In experiments on unstrained InSe (P-6m2), the band gap is 1.31 eV (4 K, near-band-edge photoluminescence peak). With LDA, we obtain for ε-InSe [P-6m2] (+2.4% uniaxial strain along [0001], other dimensions held) a computed smallest direct gap of 0.319 eV.
With r²SCAN, we obtain for Bi₃Ga₃Se₂Te₄ [P-1, #2] a cell volume per atom of 29.5 A^3/atom.
With PBEsol, we obtain for CGe₃Si₃Sn [Pmm2, #25] a Debye temperature from elastic constants of 433.8 K.
With PBEsol, we obtain for BGeMo₂ [P6₃/mmc, #194] a second-order elastic constant C33 of 301.5 GPa, a second-order elastic constant C44 of 196.4 GPa, a Poisson's ratio (Hill) of 0.297, a polycrystalline longitudinal elastic wave velocity vl of 6.520 km s⁻¹, a polycrystalline transverse sound velocity of 3.502 km s⁻¹ and a Debye temperature from elastic constants of 491.4 K.
With PET-OMAD-S (machine-learned potential), we obtain for Sb₃Sc₄Se [Pm-3m, #221] a ΔHf of -1.17 eV/atom.
Calculations on As₂Cu₂LaSr [P-3m1, #164] with r²SCAN yield a ΔHf of -1.01 eV/atom.
Calculations on Ta4CN [C2/m] with SevenNet-0 (machine-learned potential) yield a cell volume per atom of 13.9 A^3/atom.
With PET-MAD-S 1.6 (machine-learned potential), we obtain for ordered GaSi₀.₂₅Ge₀.₇₅P [Cm, #8] a B0 of 76 GPa.
Measurements on Ba2MnO6Te (Fm-3m) find an ordered moment of 4.34 μB (for Mn, 2.1 K, neutron powder diffraction). With TASK, we obtain for Ba₂MnO₆Te [Fm-3m, #225] (remark: not the ground state) a largest on-site spin moment of 4.533 Bohr magnetons.
With PBEsol, we obtain for IrPdCuGa [F-43m] (+2% biaxial strain in the (001) plane, other dimensions held) a D(E) averaged from about 0.2 eV below to about 0.2 eV above EF of 0.371 states/eV per atom, an average electron speed at the Fermi level of 5.435 10⁵ m/s, a strain energy per atom of 14.47 meV atom⁻¹ and an average in-plane normal stress (+ tensile, − compressive) of 8.299 GPa.
Calculations on HgZn3S4 [Cm] (at 0.5 GPa) with MACE-MPA-0 (machine-learned potential) (remark: without LO-TO splitting) yield a highest Γ-point phonon frequency of 308 cm⁻¹.
With PBEsol, we obtain for PtRh₄Ti₅ [P4/mmm, #123] (remark: doubtful: the cell is unstable against strain in DFT) a second-order elastic constant C11 of 204.6 GPa, a second-order elastic constant C12 of 258.0 GPa, a second-order elastic constant C13 of 152.1 GPa, a second-order elastic constant C33 of 333.3 GPa and a second-order elastic constant C44 of 60.24 GPa.